When tetragonal FeBe12 [#139] is calculated with HSE, the DOS within ~0.4 eV of EF is 0.121 states/eV per atom. We ran r²SCAN on monoclinic W5Nb2Ta3 [#10] (remark: doubtful) and found that its DOS within ~0.2 eV of EF is 0.656 states/eV per atom. We ran mBEEF on Cr substituting for Bi (Cr(Bi)) in rhombohedral bismuth ferrite [#161] (1 in 8) (remark: doubtful: it includes the strain energy of another functional's geometry) and found that its ΔE_sub is -1.5 eV. When monoclinic AlKS2 (001) [#15] (5.1 Å film) is calculated with HSE, the mean nearest-neighbour (NN) spacing is 2.547 Å, the vertical distance between the film's topmost and bottommost nuclei is 2.760 Å and the shortest interatomic contact is 2.320 Å. When tetragonal Bi2In12AgCu [#139] is calculated with HSE (remark: doubtful: the cell and its end members may not have kept one structure), the E_mix (ref. AgIn6Bi and CuIn6Bi, both P4/mmm) is -1.402 meV atom⁻¹. We ran HSE on O substituting for S (6-fold site) in Nb6SnS8 [P-3] (1 in 16) (remark: doubtful: this method may have relaxed the cell to another structure than the given one) and found that its DOS within ~0.4 eV of EF is 0.160 states/eV per atom. When a neutral Si interstitial in Na4BeAlSi4O12Cl [I-4] (46-atom cell) is calculated with HLE17, the total magnetic moment per cell is 2 μB and the highest spin moment of any atom is 0.644 μB. When monoclinic Ga5AlP2As4 [#12] is calculated with SevenNet-l3i5 (machine-learned potential), the ΔHf is -0.1 eV/atom. When hexagonal AlTa4C3 [#194] is calculated with r²SCAN, the DOS within ~0.4 eV of EF is 0.306 states/eV per atom. When tetragonal CuKFCl2 (100) [#140] (10.5 Å film) is calculated with r²SCAN, the surface formation energy is 0.3 J/m². Measurements on CoGeO3 (C2/c) find an ordered moment of 4.39 μB (single crystal, for Co, 3 K, single-crystal neutron diffraction). We ran HSE on monoclinic cobalt metagermanate (CoGeO3) [#15] and found that its highest spin moment of any atom is 2.707 μB. When the (10-10) surface of Ti3TaNb2Ru6 [P-3m1] (3.8 Å film) is calculated with HSE (remark: doubtful), the DOS within ~0.2 eV of EF is 0.662 states/eV per atom. We ran r²SCAN on Al substituting for Pt (Al(Pt)) in Cu3Au-type SnPt3 (1 in 24) and found that its DOS within ~0.4 eV of EF is 0.347 states/eV per atom. We ran r2SCAN+SOC on a neutral N interstitial (N(i)) in orthorhombic MoNbN2 [#51] (32-atom cell, from the pure elements) and found that its ΔEf is 2.6 eV. We ran r²SCAN on a (10-11)-cut slab of In4Rh2Ir (about 8 Å thick (on the ordered crystal's own axes), with Pb for the outermost In) and found that its workfunction is 4.2 eV. We ran HSE on monoclinic CdLiKO2 [#12] and found that its incompressibility is 54 GPa.